Computed values

| compound | space group | case | method | remark | result | expt. |
|---|---|---|---|---|---|---|
| Mg<sub>2</sub>C<sub>3</sub> | P2<sub>1</sub>/c, no. 14 | F on the C site (2-fold site), 1 in 18 | HSEsol | - | calculated widest DOS gap near the Fermi level E<sub>F</sub> 1.053 eV; calculated electronic gap between occupied and empty levels 1.053 eV; total spin moment m<sub>s</sub> of the cell 1 Bohr magnetons; largest on-site spin moment 0.257 Bohr magnetons | - |
| Sn<sub>2</sub>Cs<sub>2</sub>Cl<sub>5</sub>I | Amm2, no. 38 | O on the Cl site (site 1 of 3), 1 in 20 | DFT (PBEsol) | - | calculated widest DOS gap near the Fermi level E<sub>F</sub> 0.831 eV; calculated electronic gap between occupied and empty levels 0.000 eV | - |
| Al<sub>3</sub>AgAs<sub>2</sub>Se<sub>2</sub> | P-4m2, no. 115 | - | optB88-vdW | - | calculated widest DOS gap near the Fermi level E<sub>F</sub> 1.087 eV; calculated electronic gap between occupied and empty levels 1.087 eV | - |
| Ga3Al4P7 | Imm2 | Sn substituting for Al (site 1 of 2), 1 in 8 | HSE06 hybrid DFT | - | calculated widest DOS gap near the Fermi level E<sub>F</sub> 1.925 eV; calculated electronic gap between occupied and empty levels 0.000 eV | - |
| NiPtTi<sub>2</sub>Si<sub>2</sub> | R3m, no. 160 | neutral Pt-on-Ti antisite (10-fold site), 24-atom cell | HSE06 hybrid DFT | - | calculated widest DOS gap near the Fermi level E<sub>F</sub> 0.710 eV; calculated electronic gap between occupied and empty levels 0.000 eV | - |
| ordered MgSe<sub>0.5</sub>Te<sub>0.5</sub> | Cm, no. 8 | Sb on the Se site (site 2 of 2), 1 in 12 | HSE06 hybrid DFT | - | calculated widest DOS gap near the Fermi level E<sub>F</sub> 1.448 eV; calculated electronic gap between occupied and empty levels 1.074 eV; total spin moment m<sub>s</sub> of the cell 1 Bohr magnetons; largest on-site spin moment 0.368 Bohr magnetons | - |
| tetragonal ordered Rb0.5K0.5CaSb | P4mm, No. 99 | - | DD-r²SCANH | - | calculated widest DOS gap near the Fermi level E<sub>F</sub> 2.637 eV; calculated electronic gap between occupied and empty levels 2.637 eV | - |
| Cu<sub>3</sub>CaO<sub>4</sub> | Cmmm, no. 65 | Sb on the Ca site, 1 in 4 | HSE06 hybrid DFT | doubtful: the moment doesn't fit the electron count, so bands are partly filled on this k-mesh | calculated widest DOS gap near the Fermi level E<sub>F</sub> 2.208 eV; calculated electronic gap between occupied and empty levels 0.000 eV; total spin moment m<sub>s</sub> of the cell 4 Bohr magnetons; largest on-site spin moment 0.645 Bohr magnetons | - |
| SbFeO<sub>2</sub>F<sub>2</sub> | C2/c, no. 15 | - | DD-r²SCANH | - | calculated widest DOS gap near the Fermi level E<sub>F</sub> 2.349 eV; calculated electronic gap between occupied and empty levels 2.349 eV; largest on-site spin moment 4.194 Bohr magnetons | - |
| ramsdellite TiO<sub>2</sub> | - | P on the Ti site, 1 in 8 | r²SCAN+D3(BJ) | - | calculated widest DOS gap near the Fermi level E<sub>F</sub> 2.129 eV; calculated electronic gap between occupied and empty levels 0.270 eV | undoped TiO2 (phase not stated): band gap 3.0 eV (bulk) |
| LaBrI<sub>2</sub> | - | S on the Br site in a sheet, 1 in 8 | HSE06 hybrid DFT | - | calculated widest DOS gap near the Fermi level E<sub>F</sub> 2.162 eV; calculated electronic gap between occupied and empty levels 1.427 eV; total spin moment m<sub>s</sub> of the cell 1 Bohr magnetons | - |
| Ga2TeS | - | Si substituting for Ga (next to 1 Ga, 1 S and 2 Te) in a sheet, 1 in 16 | HSE06 hybrid DFT | - | calculated widest DOS gap near the Fermi level E<sub>F</sub> 1.974 eV; calculated electronic gap between occupied and empty levels 0.000 eV | - |
| Tl<sub>2</sub>PdBr<sub>2</sub>Cl<sub>4</sub> | I4/mmm, no. 139 | Zn on the Tl site, 1 in 8 | WC | - | calculated widest DOS gap near the Fermi level E<sub>F</sub> 0.273 eV; calculated electronic gap between occupied and empty levels 0.000 eV | - |
| In<sub>3</sub>ZnAsSe<sub>4</sub> | P1, no. 1 | - | PBEsol0 | - | calculated widest DOS gap near the Fermi level E<sub>F</sub> 2.096 eV; calculated electronic gap between occupied and empty levels 2.096 eV | - |
| sphalerite-type CdTe | - | Mo on the Cd site, 1 in 16 | TASK | doubtful: a missing or small moment may come from starting with too little spin, or none | calculated widest DOS gap near the Fermi level E<sub>F</sub> 1.317 eV; calculated electronic gap between occupied and empty levels 0.769 eV | undoped CdTe (F-43m): band gap 1.45 eV (bulk) |
| IrRb<sub>4</sub>O<sub>4</sub> | I4/m, no. 87 | - | GW (G0W0@r²SCAN) | not the ground state | calculated widest DOS gap near the Fermi level E<sub>F</sub> 2.856 eV; calculated electronic gap between occupied and empty levels 2.856 eV | - |
| CaRbH<sub>6</sub>N<sub>3</sub> | C2/c, no. 15 | - | HSE06 hybrid DFT | - | calculated widest DOS gap near the Fermi level E<sub>F</sub> 3.527 eV; calculated electronic gap between occupied and empty levels 3.527 eV | - |
| ZrHfS<sub>2</sub>Se<sub>2</sub> | - | Bi on the Se site (site 1 of 4) in a sheet, 1 in 12 | r²SCAN+D3(BJ)-ATM | - | calculated widest DOS gap near the Fermi level E<sub>F</sub> 0.496 eV; calculated electronic gap between occupied and empty levels 0.000 eV | - |
| Ti<sub>2</sub>Gd<sub>2</sub>O<sub>7</sub> pyrochlore | - | Zr on the Gd site, 1 in 8 | HSE06 hybrid DFT | - | calculated widest DOS gap near the Fermi level E<sub>F</sub> 4.055 eV; calculated electronic gap between occupied and empty levels 0.193 eV; total spin moment m<sub>s</sub> of the cell 48 Bohr magnetons; largest on-site spin moment 6.923 Bohr magnetons | undoped Ti2Gd2O7 (cubic pyrochlore, Fd-3m): band gap 3.5 eV |
| α-cristobalite SiO<sub>2</sub> | - | Be on the Si site, 1 in 8 | DD-PBE0 | - | calculated widest DOS gap near the Fermi level E<sub>F</sub> 4.347 eV; calculated electronic gap between occupied and empty levels 4.072 eV; total spin moment m<sub>s</sub> of the cell 2 Bohr magnetons; largest on-site spin moment 0.431 Bohr magnetons | undoped SiO2 (phase not stated): band gap 8.8 eV |
| ordered Li<sub>3</sub>As<sub>0.5</sub>Sb<sub>0.5</sub> | P-6m2, no. 187 | neutral interstitial F atom, 24-atom cell | r2SCAN meta-GGA | - | calculated widest DOS gap near the Fermi level E<sub>F</sub> 0.916 eV; calculated electronic gap between occupied and empty levels 0.000 eV | - |
| AuLiS<sub>2</sub> | C2/m, no. 12 | - | HSE12 | - | calculated widest DOS gap near the Fermi level E<sub>F</sub> 0.677 eV; calculated electronic gap between occupied and empty levels 0.532 eV | - |
| zircon-type VScO<sub>4</sub> | - | - | optPBE-vdW | - | calculated widest DOS gap near the Fermi level E<sub>F</sub> 2.716 eV; calculated electronic gap between occupied and empty levels 2.716 eV | optical gap 3.49 eV (77 K, lowest band of the luminescence excitation spectrum) |
| MgLi<sub>2</sub>Br<sub>4</sub> | Cmmm, no. 65 | - | r²SCAN+D4 | - | calculated widest DOS gap near the Fermi level E<sub>F</sub> 5.430 eV; calculated electronic gap between occupied and empty levels 5.430 eV | - |